First-principles data

| formula | symmetry | system | functional | calculated E_gap [eV] | experiment |
|---|---|---|---|---|---|
| ZrSiO4 | F-43m | - | PBE+U | 4.89 | ZrSiO4 (I41/amd): band gap = 7.1 eV (estimate from synchrotron-excited luminescence spectra) |
| GeSi5N8 | Pm | -2.4% biaxial strain in the (010) plane, other dimensions held | HSE06@PBE | 5.56 | - |
| ordered In0.25Ga0.75Se0.5S0.5 | P3m1, No. 156 | +2% uniaxial strain along [11-20] | HSE06@PBE | 1.39 | - |
| ordered Mg0.5Zn0.5Si0.5Ge0.5O3 | R3, No. 146 | -3% biaxial strain in the (0001) plane | PBE | 3.80 | - |
| monoclinic GaAlO3 | C2/m, No. 12 | +5.4% shear strain between [010] and [001] | HSE06@PBE | 5.17 | GaAlO3 (alloy, R-3c): band gap = 6.45 eV (film, XPS energy-loss onset) |
| PbSrHf2O6 | P4mm, No. 99 | - | PBE | 3.07 | - |
| Ba2TiSnO6 | Fm-3m, No. 225 | - | PBEsol | 2.98 | - |
| ordered Mg0.5Cd0.5Se | P3m1, No. 156 | - | PBEsol | 1.30 | - |
| ordered Ba0.5Ca0.5Si2 | P2/m, No. 10 | on the lattice of BaSrSi4 | LDA | 0.00 | - |
| ordered In0.5Ga0.5S | - | two-dimensional crystal | PBE | 1.79 | - |
| SnSiSe4 | Fmm2 | - | HSE06@PBE | 1.81 | - |
| TiWO5 | I4mm, No. 107 | at 6 GPa | LDA | 0.72 | - |
| ordered CsCl0.25Br0.75 | Cmmm, No. 65 | - | RPBE | 4.64 | - |
| ordered In0.5Ga1.5O3 | Cm, No. 8 | - | HSE06@PBE | 3.60 | In0.5Ga1.5O3 (alloy): band gap = 4.55 eV (PLD film) |
| FeBi2Se4 | - | two-dimensional crystal, +1.5% biaxial strain in its plane | HSE06 | 0.00 | - |
| GeBiSbTe4 | R-3m, No. 166 | - | HSE03 | 0.64 | band gap = 0.2 eV (trigonal) |
| Cd3F2Br4 | I4/mmm | - | HSE06@PBE | 2.78 | - |
| In6P3As2Sb | P-4m2, No. 115 | at 8 GPa | HSE06 | 1.20 | - |
| ScInO3 | R32, No. 155 | - | revPBE | 3.03 | - |
| ScB3N4 | P-43m | - | PBEsol | 2.82 | - |
| WSTe | P-6m2, No. 187 | +2.4% biaxial strain in the (0001) plane | LDA | 0.00 | - |
| HfTiN2 | P4/mmm | -0.8% uniaxial strain along [110] | PBE | 0.00 | - |
| TiO2(B) | - | -1% uniaxial strain along [010] | LDA | 2.71 | TiO2 (TiO2 (B), C2/m): band gap = 3.0 eV (n-type) |
| ordered W0.5Mo0.5S0.5Te1.5 | P3m1, No. 156 | - | rev-vdW-DF2 | 0.44 | - |